Calculated properties

With PET-OMat-S (machine-learned potential), we obtain for a neutral Li interstitial in Sn3GeSi2N8 in Pm (28-atom cell, from the pure elements) a defect formation energy of -1.37 eV.

Calculations on the (110) surface of zinc-blende AlAs in F-43m (10.0 Å film) with PBEsol yield a mean distance to the nearest neighbour of 2.443 Å, a distance between the film's outermost nuclei of 8.481 Å and a shortest distance between two atoms of 2.423 Å.

Calculations on WNbS₃Te in P3m1 with PBE+D3(BJ) (remark: doubtful) yield a density of states within about 0.4 eV of the Fermi level of 0.483 states/eV per atom.

Calculations on the (10-10) surface plane of dhcp potassium in P6₃/mmc (film thickness 16.3 Å) with PBE yield a mean distance to the nearest neighbour of 4.634 Å, a distance between the film's outermost nuclei of 14.49 Å and a shortest distance between two atoms of 4.597 Å.

Calculations on a sheet of GaS with PBE yield a lattice constant a of 3.642 Å and a height between the outermost atoms of 4.671 Å.

With LDA, we obtain for a neutral native Ga interstitial (Gaᵢ) in Ga₂SbAs in Pmm2 (24-atom supercell, referenced to the pure elements) (remark: doubtful) a defect formation energy of 1.86 eV.

With r2SCAN, we obtain for a 2D sheet of Al₄TeSeO₂ an energy of formation of -1.37 eV per atom.

Calculations on Cl at the S position (ClS) in PtS₂ (platinum disulfide) in P-3m1 (-0.8% (0001) epitaxial strain, dopant fraction 1/18) with MACE-MPA-0+D3(BJ) (machine-learned potential) yield a substitution energy of 0.43 eV.

Calculations on C substituting for N (site 1 of 2) in β-Ge3N4 in P63/m (1 in 16) with rev-vdW-DF2 yield a net spin moment of the cell of 1 μB and a largest spin moment on one atom of 0.377 μB.

With PET-OMAD-S+D3(BJ) (machine-learned potential), we obtain for BiSb₅Se₃Te₆ in Cm a bulk modulus of 47 GPa.

With r2SCAN, we obtain for a (110) film of WGeSi (about 14 Å thick, with Ti for the outermost Ge) a theoretical band gap of 0.00 eV.

With PBE, we obtain for GaAlIn₆N₈ in Cm (remark: doubtful: it includes the strain energy of another functional's geometry) an energy of mixing from In3AlN4 and In3GaN4 in the C2/m structure of 0.647 meV/atom.

Calculations on TiSb₂ (titanium diantimonide) in I4/mcm with PBEsol yield a lattice constant a of 6.640 Å and a lattice constant c of 5.710 Å. In the lab, it shows a = 6.649, c = 5.798 Å (tetragonal CuAl2-type, 298 K, single crystal X-ray diffraction).

Calculations on the (1 0 0) surface plane of NbCuCs₂Se₄ in Fddd (film thickness 7.2 Å) with PBEsol yield a work function of 3.75 eV.

Calculations on ZnMn₃F₈ in P2/m with PBE yield a net moment of 1.25 μB per atom.

With PET-OMat-S (machine-learned potential), we obtain for the (0 1 0) surface plane of CoScSi in Pnma (film thickness 5.9 Å) a surface energy of 1.94 J/m².